r2SCAN gives the point defect Ni_{Pt}[0] (site 3 of 3) in Ga3La2NiPt4 (space group P-4m2, tetragonal) (30 atoms per supercell, pure elements as reference) a formation energy of 1.21 eV.
r2SCAN+SOC predicts that the SbSc2Te(11-20) surface (space group R-3m, rhombohedral) (d_slab = 6.2 Å) has a density of states within about 0.2 eV of the Fermi level of 0.535 states/eV per atom.
PBEsol gives the hexagonal H3O3Tb(0001) surface (space group P6_3/m, hexagonal) (d_slab = 7.0 Å) a distance between the film's outermost nuclei of 6.759 Å and a shortest distance between two atoms of 0.971 Å.
HSE06 predicts that fergusonite LaNbO4 (space group C2/c) has a computed widest gap near the Fermi level of 5.480 eV and a computed gap between filled and empty levels of 5.480 eV. Experiment gives it a band gap of 4.35 eV (monoclinic fergusonite, powder, UV-vis diffuse reflectance).
PET-MAD-S 1.6 (machine-learned potential) predicts that In2ZnN (space group Cmcm) has a volume of 16.8 Å³/atom.
HLE17 predicts that the point defect S_{i}[0] in Ba2S (space group P4/nmm, tetragonal) (24 atoms per supercell) has a density of states within about 0.4 eV of the Fermi level of 0.803 states/eV per atom.
BEEF-vdW gives the CaSr2(110) surface (space group I4/mmm, tetragonal) (d_slab = 14.5 Å) (remark: doubtful: it includes the strain energy of another functional's geometry) a surface energy of 0.40 J/m2.
HSE06 predicts that the point defect V_{C}[0] in CN5Nb4Ta2 (space group P-6m2, hexagonal) (48 atoms per supercell) has a density of states within about 0.4 eV of the Fermi level of 0.173 states/eV per atom.
HSE06+D3(BJ) gives the point defect Al_{Pt} (site 2 of 2) in HfPt3S8 (space group C2/m, monoclinic) (1 of 9 replaced) a computed widest gap near the Fermi level of 1.211 eV and a computed gap between filled and empty levels of 0.000 eV.
r2SCAN+SOC gives the AsCsZn(11-20) surface (space group P-6m2, hexagonal) (d_slab = 8.4 Å) an ionization energy of 3.38 eV.
PBEsol gives CP2Sc4 (space group Pbam, orthorhombic) a density of states within about 0.4 eV of the Fermi level of 0.628 states/eV per atom.
r2SCAN predicts that the point defect Y_{Ba} in BaNSnSr2 (space group P2/m, monoclinic) (1 of 6 replaced) has a density of states within about 0.4 eV of the Fermi level of 0.797 states/eV per atom.
r2SCAN+SOC gives the point defect As_{Sc} in B1 SSc (1 of 16 replaced) a density of states within about 0.4 eV of the Fermi level of 0.630 states/eV per atom.
PBEsol gives the AlMn2Mo(110) surface (space group P4/mmm, tetragonal) (d_slab = 4.2 Å) (remark: doubtful) a work function of 4.76 eV.
PBEsol gives the (001) surface of YNiGa2 (space group Cmcm) (9.9 Å film) a density of states within about 0.2 eV of the Fermi level of 0.728 states/eV per atom.
r2SCAN gives the (010) surface of TiNbAl6 (space group C2/m) (5.7 Å film) a computed band gap of 0.00 eV.
PBEsol predicts that the C2Hf3NbSi2(11-20) surface (space group P3m1, trigonal) (d_slab = 8.0 Å) has a work function of 3.54 eV.
LDA+U predicts that the point defect Te_{Mg} in LiNbO3-type MgO3Ti (1 of 8 replaced) has a computed widest gap near the Fermi level of 1.864 eV and a computed gap between filled and empty levels of 0.000 eV. When undoped MgO3Ti (R-3) is measured, the band gap is 3.7 eV (298 K).
PBEsol predicts that a neutral Pt vacancy (13-fold site) in SrPt4B (space group P6/mmm) (36-atom cell, from the pure elements) has a formation energy of 1.88 eV.
r2SCAN predicts that the Ce2Si7(110) surface (space group Cmmm, orthorhombic) (d_slab = 22.8 Å) has a work function of 4.32 eV.
PBEsol gives the (11-20) surface of Co2PdNi (space group P-6m2) (7.7 Å film) a net magnetic moment of 1.17 μB/atom.
SCAN+rVV10 gives CFe3Sn (space group Pm-3m, cubic) a density of states within about 0.4 eV of the Fermi level of 0.797 states/eV per atom.
PBEsol predicts that B2CrMg2MnY4 (space group I4/mmm, tetragonal) has a bulk modulus of 68 GPa.
r2SCAN+D3(BJ) gives AsSSb2Te (space group C2/m, monoclinic) a formation energy of -0.15 eV/atom.